| compound | space group | experiment | theory | remark | result |
|---|---|---|---|---|---|
| Ba2Cu3O4Cl2 | I4/mmm | ordered moment = 0.61 μB (for Cu, the larger of two copper sites' nearly equal moments, at 5 K, by neutron diffraction, on a powder) | MS2 | - | m_spin(Cu) 0.68 Bohr magnetons |
| V2CuS4 | Fd-3m | - | PBE+U | - | m_spin(Cu) 0.18 Bohr magnetons; m_spin(V) 1.70 Bohr magnetons |
| CuAs2O4 | P42/mbc | - | AM05 | - | m_spin(Cu) 0.59 Bohr magnetons |
| YBCO (Ba2YCu3O7) | - | - | vdW-DF-cx | - | m_spin(Cu) 0.00 Bohr magnetons |
| green phase CuHo2BaO5 | - | - | r²SCAN0 | 4f moments left out | m_spin(Cu) 0.75 Bohr magnetons |
| CuHg(SeO3)2 | P21/c | - | PBE0 | - | m_spin(Cu) 0.76 Bohr magnetons |
| monoclinic CuO | C2/c | ordered moment = 0.65 μB (for Cu) | RPBE | - | m_spin(Cu) 0.14 Bohr magnetons |
| CuCdSe2O6 | P21/c | - | r²SCAN+U | - | m_spin(Cu) 0.71 Bohr magnetons |